Calculated properties

| crystal | space group | system | method | remark | maximum zone-center phonon frequency (no LO-TO splitting) [cm⁻¹] | experimental value |
|---|---|---|---|---|---|---|
| tetragonal Ge3Si2C | I-4m2 | - | GFN1-xTB (tight binding) | without LO-TO splitting | 435 | - |
| trigonal Na2K3RbAs2 | P3m1 | -1% uniaxial strain along [11-20] | DFT-PBEsol | without LO-TO splitting | 165 | - |
| orthorhombic MoMn3 | Immm | -1.6% biaxial strain in the (001) plane | DFT-PBEsol | without LO-TO splitting | 298 | - |
| Ba2LuNbO6 | Fm-3m | - | DFT-HSE06 | without LO-TO splitting | 822 | - |
| BaLaS2F | P4/nmm | - | DFT-r2SCAN | without LO-TO splitting | 370 | - |
| monoclinic Ga5P4Sb | Cm | on the lattice of Ga5As4Sb | MACE-MPA-0 (machine-learned potential) | without LO-TO splitting | 314 | - |
| rhombohedral GaInSc2N4 | R3m | - | r²SCAN+D3(BJ) | without LO-TO splitting | 664 | - |
| WRu2Ni | P4/mmm | - | DFT-r2SCAN | without LO-TO splitting | 235 | - |
| rhombohedral SbN9 | R-3 | - | HSE06+D3(BJ) | without LO-TO splitting | 2288 | - |
| C4F12P2 | P-1 | at 0.5 GPa | rVV10 | without LO-TO splitting | 1118 | - |
| hexagonal GaRbPH | P6_3mc | - | PET-OMAD-S+D3(BJ) (machine-learned potential) | without LO-TO splitting | 1695 | - |
| tetragonal TaKAs2 | I-42d | - | PET-MAD-S 1.6 (machine-learned potential) | without LO-TO splitting | 312 | - |
| tetragonal potassium azide | I4/mcm | -1% uniaxial strain along [100] | DFT-r2SCAN | without LO-TO splitting | 2110 | unstrained KN3 (I4/mcm): highest zone-centre phonon = 2030 cm⁻¹ (powder, IR spectroscopy) |
| hexagonal PtRu2 | P-6m2 | - | DFT-r2SCAN | without LO-TO splitting | 283 | - |
| tetragonal AlB4N5 | I-4 | +1.5% biaxial strain in the (001) plane | DFT-r2SCAN | without LO-TO splitting | 1027 | - |
| monoclinic BiAg3Te4 | C2/m | - | DFT-PBEsol | without LO-TO splitting | 161 | - |